Benchmark for Li2VF6 (P42/mnm)

Lattice constant c: calculated: DFT-r2SCAN 8.915 Å; PBE+U 9.115 Å; DFT-PBEsol 8.911 Å | expt.: 8.966 Å (powder X-ray diffraction)
Lattice constant a: calculated: DFT-PBEsol 4.587 Å; DFT-r2SCAN 4.566 Å; PBE+U 4.667 Å | expt.: 4.6 Å (powder X-ray diffraction)